According to G₀W₀@HSE06, monoclinic Ag<sub>2</sub>GeIn<sub>2</sub>Se<sub>6</sub> (Cc, No. 9) (at the r2SCAN+rVV10 geometry) has a calculated electronic band gap of 1.73 eV. Experiment gives it an optical gap of 1.59 eV (single crystal, 200 K).

According to r2SCAN0, orthorhombic Eu<sub>3</sub>In<sub>2</sub>P<sub>4</sub> (Pnnm, No. 58) has a calculated electronic band gap of 1.33 eV. In experiments on it, the band gap is 0.45 eV (orthorhombic, 298 K).

At the HSE06+D3 level, wurtzite InN (P63mc) shows a calculated electronic band gap of 0.81 eV. In experiments on InN (P63mc), the band gap is 0.7 eV (wurtzite, 298 K, approximate).

According to r2SCANh, stannite Cu2CdSnSe4 (I-42m) has a calculated electronic band gap of 0.56 eV. Experiment gives it a band gap of 0.89 eV.

At the HISS level, wulfenite (lead(II) molybdate) (I4<sub>1</sub>/a, No. 88) (at the r²SCAN equilibrium geometry) shows a calculated electronic band gap of 4.20 eV.

At the revTPSS level, triclinic niobium pentaiodide (NbI<sub>5</sub>) (P-1, No. 2) shows a calculated electronic band gap of 0.92 eV. Experimentally, NbI5 (phase not stated) has a band gap of 1.0 eV.

According to DD-RSH-CAM with spin-orbit coupling, trigonal platinum diselenide (PtSe<sub>2</sub>) (P-3m1, No. 164) (at the r²SCAN equilibrium geometry) has a calculated electronic band gap of 0.77 eV. As measured, PtSe2 (1T, P-3m1) has a band gap of 0.62 eV (film, bilayer, scanning tunneling spectroscopy).

At the HSE level, KY(TeO3)2 (Pnma) shows a calculated electronic band gap of 4.43 eV.

According to PBE0, tetragonal Cl<sub>3</sub>CsIn (I4/m, No. 87) (at the r2SCAN+rVV10 geometry) has a calculated electronic band gap of 3.23 eV. In experiments on it, the optical gap is 2.9 eV (charge-ordered distorted double perovskite, 300 K, optical absorbance in diamond anvil cell).

According to LC-ωPBE, tetragonal scheelite bismuth orthovanadate (at the r²SCAN equilibrium geometry) has a calculated electronic band gap of 8.20 eV.

According to B3LYP, CsErSe3Zn (Cmcm) (geometry optimized at the r²SCAN+rVV10 level) (remark: 4f levels left out) has a calculated electronic band gap of 3.48 eV. As measured, CsErSe3Zn (Cmcm) has an optical gap of 2.56 eV (for the face normal to the 10.9 Å axis, at an unstated temperature, by optical absorption, on a single crystal).

According to QSGW with the vertex, spinel silicon nitride (at the r²SCAN equilibrium geometry) has a calculated electronic band gap of 5.90 eV. When it is measured, the band gap is 5.05 eV.